- orthorhombic GeSiO4 in Pnc2, No. 30: r2SCAN volumetric mass density 5.425 g/cm^3, mean nearest-neighbour (NN) spacing 1.780 Å, unit-cell edge length a 4.639 Å, length of lattice vector b 4.196 Å, length of lattice vector c 5.181 Å, mean distance d_avg of the 6 nearest atoms from the Ge site 1.880 Å
- trigonal Zn2SeTe in P3m1, No. 156, (11-20) in-plane biaxial strain of +1.5%: Stillinger-Weber (force field) atomic volume 26 Å³ per atom
- monoclinic HfZrTi2Si2Ge2 in Pm, No. 6, under biaxial strain of -3% in the (100) plane, other dimensions fixed: r2SCAN mean nearest-neighbour (NN) spacing 2.512 Å, shortest Ti nearest-neighbour distance 2.523 Å, longest Ti bond length in the first coordination shell 2.860 Å
- hexagonal La2Ni2I in P-6m2, No. 187, (11-20) in-plane biaxial strain of -0.75%: PBEsol DOS near E_F (about ±0.2 eV) 0.935 states/eV per atom, energy difference ΔE with respect to the unstrained lattice 0.677 meV atom⁻¹, mean in-plane stress σ_∥ (positive = tensile) -0.480 GPa
- YLaTa2O8 in C2: MACE-MPA-0 (machine-learned potential) incompressibility 138 GPa
- MnP-type VAs, (010) in-plane biaxial strain of +2%: PBE longest V bond length in the first coordination shell 3.111 Å, lattice strain perpendicular to the (010) planes -1.933 %
- ScAlN2 in P3m1: PBE static k value 12
- Sn3Se5S, sheet, +3% biaxial strain in its plane: revPBE (remark: doubtful) ionisation energy 6.4 eV
- monoclinic CdHgBr4 in C2/m, No. 12, using the CdHgCl4 cell parameters: PBE+D3(BJ) computed lowest direct bandgap 1.978 eV
- Co4PtNi2Al in R-3m: PET-OMat-S (machine-learned potential) elastic tensor component C11 309.7 GPa, elastic tensor component C12 156.6 GPa, elastic tensor component C13 94.37 GPa, elastic tensor component C33 351.3 GPa, elastic tensor component C44 38.65 GPa
- monoclinic MgGeO3 in Cm, No. 8, ε_[100] = +1%, uniaxial: PBEsol atomic volume 11 Å³ per atom [lab value: unstrained MgGeO3 (C2/c): volume = 10.88 Å³/atom (293 K, diffraction)]
- orthorhombic Hf4Ti4Si5 in Cmmm, No. 65: MACE-MPA-0 (machine-learned potential) (remark: doubtful: it relaxed to a cell whose proportions differ from the given one's by over 8%) G_Hill 20.06 GPa, aggregate Young's modulus Y (VRH) 56.77 GPa